Calculated properties

Ta5WCo4 [P4/mmm]; r²SCAN; lattice constant a: 3.180 Å; lattice constant c: 14.41 Å; density: 15.10 g/cm³; mean distance to the nearest neighbour: 2.660 Å
Co8Sn [I4/mmm], spins alternating (001) planes; PBEsol; lattice constant a: 7.472 Å; lattice constant c: 3.511 Å; density: 10.00 g/cm³; mean distance to the nearest neighbour: 2.358 Å
HfTiRh6 [P4/mmm], +2.4% biaxial strain in the (001) plane; r²SCAN; lattice constant a: 5.616 Å; lattice constant c: 3.762 Å; density: 11.81 g/cm³; mean distance to the nearest neighbour: 2.714 Å; shortest distance from Hf to its first shell of neighbours: 2.778 Å; longest distance from Hf to its first shell of neighbours: 2.808 Å
In5AlP4Sb2 [Cm], +0.5% uniaxial strain along [010]; r²SCAN; lattice constant a: 22.25 Å; lattice constant b: 4.306 Å; lattice constant c: 7.391 Å; density: 4.817 g/cm³; mean distance to the nearest neighbour: 2.547 Å; shortest distance from Sb to its first shell of neighbours: 2.634 Å
Mg2Cd3S4Te [R3m]; r²SCAN; lattice constant a: 4.202 Å; lattice constant c: 51.62 Å; density: 4.050 g/cm³; mean distance to the nearest neighbour: 2.537 Å
FeIr2 [Fmmm]; PBEsol; lattice constant a: 3.789 Å; lattice constant b: 3.790 Å; lattice constant c: 10.89 Å; density: 18.69 g/cm³; mean distance to the nearest neighbour: 2.577 Å
alpha-Zn3P2 [P42/nmc], at 15 GPa; r²SCAN; lattice constant a: 7.669 Å; lattice constant c: 10.74 Å; density: 5.429 g/cm³; mean distance to the nearest neighbour: 2.263 Å; shortest distance from Zn to its first shell of neighbours: 2.254 Å; longest distance from Zn to its first shell of neighbours: 2.443 Å; vs experimental value: Zn3P2 (P42/nmc) at ambient pressure: density = 4.54 g/cm³ (300 K, X-ray); Zn3P2 (tetragonal, P42/nmc) at ambient pressure: a = 8.1, c = 11.45 Å
MgZnBiSbN4 [Pc], +2% biaxial strain in the (001) plane; r²SCAN; lattice constant a: 5.684 Å; lattice constant b: 5.955 Å; lattice constant c: 9.080 Å; density: 6.602 g/cm³; mean distance to the nearest neighbour: 2.067 Å; shortest distance from Sb to its first shell of neighbours: 1.999 Å
CTe2 (carbon ditelluride) [Pa-3]; HSE06+D3 (remark: doubtful: two programs disagree under rev-vdW-DF2); lattice constant a: 7.811 Å
NiAs-type BaO [P63/mmc], at 12 GPa; HSE06; lattice constant a: 3.616 Å; lattice constant c: 6.365 Å; density: 7.064 g/cm³; mean distance to the nearest neighbour: 2.625 Å; shortest distance from Ba to its first shell of neighbours: 2.625 Å; longest distance from Ba to its first shell of neighbours: 2.625 Å; vs experimental value: BaO (Fm-3m) at ambient pressure: density = 5.992 g/cm³
MoSe2 [C2/m]; r²SCAN+rVV10; lattice constant a: 13.91 Å; lattice constant b: 3.295 Å; lattice constant c: 5.933 Å; density: 6.663 g/cm³; mean distance to the nearest neighbour: 2.535 Å; β of the conventional cell: 111.5 °; vs experimental value: MoSe2 (P63/mmc): density = 6.9 g/cm³
Ga7N2P2As3 [Cm]; HSE06; lattice constant a: 12.31 Å; lattice constant b: 3.748 Å; lattice constant c: 11.16 Å; density: 5.198 g/cm³; mean distance to the nearest neighbour: 2.202 Å; β of the conventional cell: 94.94 °
Nb6CuAsP [P-6], -1.2% biaxial strain in the (0001) plane; r²SCAN; lattice constant a: 6.914 Å; lattice constant c: 3.545 Å; density: 8.223 g/cm³; mean distance to the nearest neighbour: 2.562 Å; shortest distance from Cu to its first shell of neighbours: 2.504 Å; longest distance from Cu to its first shell of neighbours: 2.504 Å
CaIn5O8 [F-43m], at 5 GPa; r²SCAN; lattice constant a: 9.194 Å; density: 6.343 g/cm³; mean distance to the nearest neighbour: 2.168 Å; shortest distance from O to its first shell of neighbours: 2.159 Å; longest distance from O to its first shell of neighbours: 2.216 Å; change in volume: -3.275 %
fergusonite lutetium orthoniobate; PBEsol; lattice constant a: 6.940 Å; lattice constant b: 10.78 Å; lattice constant c: 5.019 Å; density: 7.871 g/cm³; mean distance to the nearest neighbour: 1.937 Å; β of the conventional cell: 131.8 °; vs experimental value: a = 6.981, b = 10.827, c = 5.041 Å (single crystal, single-crystal X-ray diffraction, on the paper's own axes)
V2Ta3Nb2C7 [R3m], +2.4% uniaxial strain along [0001]; r²SCAN; lattice constant a: 3.098 Å; lattice constant c: 54.13 Å; density: 10.13 g/cm³; mean distance to the nearest neighbour: 2.190 Å; shortest distance from V to its first shell of neighbours: 2.132 Å; longest distance from V to its first shell of neighbours: 2.167 Å